DFT results

GFN1-xTB (tight binding) run on In4SbAs2P (space group P-42m, no. 111) (remark: without LO-TO splitting) finished: highest zone-center phonon frequency = 318 cm⁻¹
revPBE run on SnGeO4 (space group Cmmm, no. 65), +1.5% biaxial (001) strain at constant perpendicular cell length finished: computed smallest direct gap = 0.773 eV
HSE06@PBE run on Al3P2As (space group P3m1, no. 156), -3.6% uniaxial deformation along [0001], cell otherwise fixed finished: computed smallest direct gap = 3.013 eV
DFT-PBEsol run on BiSbS3 (space group C2, no. 5) finished: volume = 24 Å³ per atom
PET-MAD-S 1.6 (machine-learned potential) run on IrCuAl6 (space group P-6m2) finished: elastic constant C44 = 30.52 GPa, Poisson's ratio (Hill average) = 0.435
HSEsol run on PbFeO2 (space group P4/mmm, no. 123) finished: net magnetic moment = 1.0 μB per atom
LDA+SOC run on MnZn3 (space group Pm-3m, no. 221) (remark: not the ground state) finished: net magnetic moment = 0.5 μB per atom
PET-OMat-S (machine-learned potential) run on Cd7Ge (space group P4/mmm) finished: shear modulus (Hill average) = 3.27 GPa, Young's modulus (Hill average) = 9.57 GPa, elastic constant C11 = 59.89 GPa, elastic constant C12 = 28.09 GPa, elastic constant C13 = 37.57 GPa, elastic constant C33 = 57.66 GPa
DFT-PBE run on Hf3CrC2N2 (space group P4mm, no. 99), (001) in-plane biaxial strain of +1% finished: density of states within about 0.2 eV of the Fermi level = 0.241 states/eV per atom, spin polarisation near the Fermi level = 21.70 %, largest spin moment on one atom = 2.754 μB, mean in-plane stress, positive in tension = 5.186 GPa
DFT-r2SCAN run on Hf2WTiO8 (space group Pm, no. 6) finished: density of states within about 0.4 eV of the Fermi level = 0.289 states/eV per atom, spin polarisation near the Fermi level = 63.67 %, largest spin moment on one atom = 0.869 μB
PET-OMat-S+D3(BJ) (machine-learned potential) run on Li2HgI4 (space group I-4) finished: lowest optical phonon at the zone centre (negative if imaginary) = 30.88 cm⁻¹
vdW-DF-cx run on 4H-silver, (0001) in-plane biaxial strain of +2.4% finished: volume = 18 Å³ per atom [measured: unstrained Ag (P63/mmc): volume 18.04 Å³/atom (diffraction)]
TPSS run on InGaAsP (space group Pmm2, no. 25) finished: volume = 25 Å³ per atom
DFT (LDA) run on NaAgNb2O6 (space group R3, no. 146) (remark: doubtful) finished: mean electron effective mass = 0.93 electron masses
rev-vdW-DF2 run on GaAlP2 (space group P-4m2), +3% uniaxial strain along [100], other dimensions held finished: energy relative to the unstrained cell = 8.746 meV/atom, uniaxial stress, positive in tension = 4.341 GPa
WC run on tungsten phosphide (WP) (space group F-43m, no. 216) (remark: doubtful: it includes the strain energy of another functional's geometry) finished: energy relative to the WC type structure = 1091 meV/atom
PBE+D3(BJ) run on WMoTe4 (space group P-6m2, no. 187) finished: shear modulus (Hill average) = 40.77 GPa, Young's modulus (Hill average) = 95.53 GPa, elastic constant C11 = 138.8 GPa, elastic constant C12 = 26.91 GPa, elastic constant C13 = 15.40 GPa
MACE-MPA-0 (machine-learned potential) run on Sr2ScTaO6 (space group Pmm2, no. 25) finished: formation energy = -3.3 eV per atom
PET-OMAD-S (machine-learned potential) run on Sc8Se3Te (space group P3m1) (remark: doubtful: it includes the strain energy of another functional's geometry) finished: formation energy = -1.0 eV per atom
GFN1-xTB (tight binding) run on GeSi5 (space group Pmma, no. 51), P = 1.5 GPa finished: lowest optical phonon at the zone centre (negative if imaginary) = 70.12 cm⁻¹
PBE+D3(BJ) run on magnesium orthosilicate (Mg2SiO4) (space group P-3m1, no. 164), uniaxially strained by +2% along [0001] finished: hole mass (harmonic mean over directions) = 3.617 m_e
MACE-MPA-0 (machine-learned potential) run on PbSrPt2O6 (space group P-6m2, no. 187) finished: formation energy = -1.2 eV per atom
DFT-PBE run on MgZnO2 (space group R-3m), -0.8% uniaxial strain along [1-100] finished: computed smallest direct gap = 2.983 eV [measured: MgZnO2 (alloy, P63mc): band gap 4.5 eV (film)]
DFT-PBE run on W4FeNiB4 (space group C2/m, no. 12), (100) in-plane biaxial strain of -1.5% finished: density of states within about 0.2 eV of the Fermi level = 0.377 states/eV per atom